Simulation summary

- AsAu₂GaSe₄ (I-4, tetragonal), with the lattice vectors of Ag₂GaAsSe₄: PBEsol+D3 calculated min. direct gap 0.851 eV
- ordered CuInTe₁.₅S₀.₅ (C2, monoclinic), +2.4% [001] uniaxial strain: DFT-HSE06 calculated min. direct gap 1.010 eV, E(ε) − E(0) 1.825 meV per atom, σ_uniaxial (tensile > 0) 0.940 GPa
- ordered Mg₀.₂₅Cd₀.₂₅Hg₀.₅Te (Pmm2, orthorhombic): B3LYP calculated min. direct gap 1.271 eV
- C₆H₁₄N₄O₆ (P2₁/c, monoclinic), under biaxial strain of +1.5% in the (100) plane: DFT (LDA) calculated min. direct gap 2.999 eV
- C8H6BrN3O2 (P-1), at 1 GPa: r²SCAN+D3(BJ) calculated min. direct gap 3.118 eV
- ordered YSc₀.₅In₀.₅N₂ (C2/m, monoclinic): DFT-HSE06 calculated min. direct gap 2.445 eV
- Al₄As₃In₂P₃ (P3m1, trigonal), under biaxial strain of -1.5% in the (0001) plane: DFT-HSE06 calculated min. direct gap 1.847 eV, orientationally averaged effective hole mass (harmonic average) 0.296 m0, E(ε) − E(0) 5.669 meV per atom, mean biaxial stress (tension positive) -2.567 GPa
- Hg₅STe₅Zn (P3m1, trigonal): PBE0 calculated min. direct gap 0.558 eV
- ordered GaP₀.₂₅As₀.₂₅Sb₀.₅ (I-42m, tetragonal): r²SCANh calculated min. direct gap 1.068 eV
- 9R-zinc sulfide: r²SCAN+rVV10 calculated min. direct gap 2.752 eV; vs measured: ZnS (β, F-43m): band gap 3.54 eV (300 K)
- Ge₂O₇PbTi (C2, monoclinic): DD-RSH-CAM calculated min. direct gap 4.838 eV
- Pd2SnS6 (C2/m), on the lattice of Pd2GeS6: HSE06+D3(BJ) calculated min. direct gap 1.511 eV, optical transition energy (median) 3.130 eV
- Cd3Be5S4Se4 (P3m1), at 16 GPa: DFT-HSE06 calculated min. direct gap 1.274 eV, orientationally averaged effective hole mass (harmonic average) 0.404 m0
- C14H10 (P21), at 3 GPa: optB88-vdW calculated min. direct gap 2.307 eV
- Cu2ZnSnS4 (I-4), +1.6% biaxial strain in the (110) plane: BEEF-vdW (remark: doubtful: the gap is so narrow that the bands may be crossed or inverted) calculated min. direct gap 0.112 eV
- As₄BIn₄P (Imm2, orthorhombic): vdW-DF2 (remark: doubtful: the gap is so narrow that the bands may be crossed or inverted) calculated min. direct gap 0.062 eV
- SiO2 (Ia-3d), +1.5% biaxial strain in the (111) plane, other dimensions held: DD-PBE0 calculated min. direct gap 10.55 eV; vs measured: unstrained SiO2 (P42/mnm): optical gap 8.75 eV (single crystal, 290 K, optical absorption threshold)
- Na₂PRb (R3m, rhombohedral), with the lattice vectors of CsNa₂P: DFT-HSE06 calculated min. direct gap 0.378 eV
- BaCl₄Sn (P4/mmm, tetragonal): GW (G₀W₀@HSE06) calculated min. direct gap 5.556 eV
- Ba₂HfOS₃ (Immm, orthorhombic), under biaxial strain of -1% in the (001) plane: evGW0@r²SCAN calculated min. direct gap 3.145 eV
- Ag₂BiO₆P (C2/m, monoclinic): MS0 calculated min. direct gap 0.629 eV
- InVO₄ (indium vanadate) (I4₁/a, tetragonal), strained +4.5% in shear between [100] and [001]: B1WC calculated min. direct gap 3.206 eV
- BGaP₂ (P3m1, trigonal), under biaxial strain of +0.8% in the (11-20) plane: evGW0@r²SCAN calculated min. direct gap 1.411 eV
- perovskite potassium tantalate, under biaxial strain of -1% in the (110) plane: DFT (LDA) calculated min. direct gap 2.648 eV; vs measured: unstrained KTaO3 (Pm-3m): smallest direct gap 4.35 eV (single crystal, spectroscopic ellipsometry)